Crystal & Symmetry & System & experiment & Functional & Remark & Result \\
\hline
wurtzite CdTe & - & - & - & DFT-PBE & - & lowest zone-centre optic mode frequency (negative when imaginary) 28.15 cm-1 \\
LiAg$_{3}$Cl$_{2}$Br$_{2}$ & P4mm, No. 99 & +2% [100] uniaxial strain & - & GFN1-xTB (tight binding) & - & mean atomic volume 22 Å³ per atom \\
TiWO$_{5}$ & Pmm2, No. 25 & - & - & DFT-PBE & - & heat of formation -2.4 eV/atom \\
NiAu$_{2}$AgSn$_{4}$ & P2/m, No. 10 & - & - & SevenNet-l3i5 (machine-learned potential) & - & lowest zone-centre optic mode frequency (negative when imaginary) 13.73 cm-1 \\
ZrSe$_{2}$ & Pca2$_{1}$, No. 29 & - & - & rVV10 & - & Hill-averaged shear modulus G$_{H}$ 30.69 GPa; polycrystalline Young's modulus (Hill) 80.71 GPa; relative energy E$_{rel}$ (reference: P21/c structure) 31.85 meV per atom; isotropic Poisson ratio (VRH) 0.315; longitudinal wave velocity of the polycrystalline aggregate 4.449 km/s \\
Cu$_{12}$Sn$_{3}$Sb & Pmm2, No. 25 & +0.75% (001) biaxial strain & - & DFT-PBE & - & mean atomic volume 15 Å³ per atom \\
willemite-II Si3N4 & I-43d & +1% biaxial strain in the (001) plane & unstrained Si3N4 (c (cubic), Fd-3m): band gap = 4.8 eV & HSE06@PBE & - & computed bandgap 5.4 eV \\
GaBP2 & P3m1 & - & - & GW (G0W0@PBEsol) & - & computed smallest direct gap 1.745 eV \\
ilmenite NaSbO$_{3}$ & - & +2.4% (0001) biaxial strain, out-of-plane dimension fixed & unstrained NaSbO3 (ilmenite, R-3): band gap = 3.6 eV & HSE06@PBE & - & computed smallest direct gap 3.993 eV \\
Hf$_{2}$SnS$_{5}$Se & - & two-dimensional (2D) nanosheet & - & WC & doubtful & valence band maximum below the vacuum level 6.3 eV \\
Zn2InGaO5 & P63/mmc & +3% biaxial strain in the (0001) plane & - & DFT-PBE & - & reciprocal of the direction-averaged inverse hole effective mass 3.008 m_0; E$_{strained}$ − E$_{unstrained}$ 14.45 meV per atom; mean in-plane stress σ$_{∥}$ (positive = tensile) 6.100 GPa \\
CuIn2GeO6 & P-6m2 & - & - & DFT-r2SCAN & - & mean atomic volume 12 Å³ per atom \\
Mn2FeCoNi12 & Pmmm & - & - & DFT (LDA) & - & density of electronic states g(E) within roughly 0.4 eV on either side of the Fermi level 1.124 states/eV per atom; spin polarisation in the vicinity of the Fermi level -29.57 %; largest single-site spin moment (m$_{max}$) 3.032 μB \\
hexagonal Li$_{3}$P & P6$_{3}$/mmc, No. 194 & +3% (0001) biaxial strain, out-of-plane dimension fixed & - & DFT-PBEsol & - & lowest zone-centre optic mode frequency (negative when imaginary) 119.2 cm-1 \\
HfO2 & Pca21 & - & HfO2 (monoclinic, P21/c): smallest direct gap = 5.61 eV (powder, 300 K, diffuse reflectance) & HSE06@PBE & - & computed smallest direct gap 6.583 eV \\
TaVS$_{8}$ & P422, No. 89 & - & - & DFT-PBE & - & density of electronic states g(E) within roughly 0.2 eV on either side of the Fermi level 0.320 states/eV per atom \\
Hf3NbN4 & R-3m & -1% biaxial strain in the (0001) plane & - & WC & - & computed bandgap 0.0 eV \\
Cs2NaCrF6 & R-3m & - & volume = 16.88 Å³/atom (diffraction) & PBE+U & - & mean atomic volume 18 Å³ per atom \\
CaLa$_{2}$NbO$_{6}$ & P2$_{1}$/c, No. 14 & - & - & DFT-PBEsol & - & heat of formation -3.2 eV/atom \\
MoReS$_{2}$Se$_{2}$ & - & two-dimensional (2D) nanosheet, +4.5% in-plane uniaxial strain perpendicular to the shortest lattice vector & - & WC & - & density of electronic states g(E) within roughly 0.2 eV on either side of the Fermi level 0.496 states/eV per atom \\
Li$_{2}$TaNbO$_{6}$ & R3, No. 146 & +1.5% [1$\bar{1}$00]/[11$\bar{2}$0] shear strain & - & DFT-PBE & - & electron effective mass m* 1.08 m_0 \\
BiSb$_{3}$Se$_{4}$Te$_{2}$ & Pm, No. 6 & -1.5% (001) biaxial strain & - & HSEsol & - & computed smallest direct gap 0.551 eV \\
PbSi11 & P3m1 & - & - & GFN1-xTB (tight binding) & - & mean atomic volume 23 Å³ per atom \\
Ca$_{2}$TiPtO$_{6}$ & C2/m, No. 12 & +1% (010) biaxial strain, out-of-plane dimension fixed & - & DFT-PBEsol & - & electron effective mass m* 0.83 m_0 \\
Pt$_{3}$NiTi$_{2}$Si$_{2}$ & Pm, No. 6 & - & - & DFT-PBE & - & ρ$_{calc}$ 11.08 g/cm³; average nearest-neighbor distance 2.451 Å; unit-cell parameter a 4.882 Å; cell parameter along the b axis 4.417 Å; lattice parameter c 5.531 Å; lattice parameter β (conventional cell) 90.06 degrees \\
DyFePt$_{4}$ & P$\bar{6}$m2, No. 187 & - & - & DFT-PBEsol & - & computed bandgap 0.0 eV \\
W3Ru2Si10 & C2/m & - & - & PET-OMat-S (machine-learned potential) & without LO-TO splitting & highest-frequency Γ mode without LO–TO splitting 425 cm-1 \\
chalcopyrite LiInTe$_{2}$ & I$\bar{4}$2d, No. 122 & - & - & PET-OMat-S (machine-learned potential) & - & mean atomic volume 34 Å³ per atom \\
Hf$_{4}$ZrC$_{2}$N$_{3}$ & Imm2, No. 44 & +3% (001) biaxial strain & - & DFT (LDA) & - & density of electronic states g(E) within roughly 0.2 eV on either side of the Fermi level 0.254 states/eV per atom \\
Co$_{2}$Al$_{5}$ & P6$_{3}$/mmc, No. 194 & +1.6% (0001) biaxial strain & - & DFT-PBE & - & density of electronic states g(E) within roughly 0.4 eV on either side of the Fermi level 0.293 states/eV per atom \\
rutile TiO2 & P42/mnm & +2.4% biaxial strain in the (100) plane, other dimensions held & - & GFN1-xTB (tight binding) & - & E$_{strained}$ − E$_{unstrained}$ 11.46 meV per atom; mean in-plane stress σ$_{∥}$ (positive = tensile) 7.870 GPa \\
ZnCuO2 & P4mm & - & - & rev-vdW-DF2 & - & heat of formation -0.9 eV/atom \\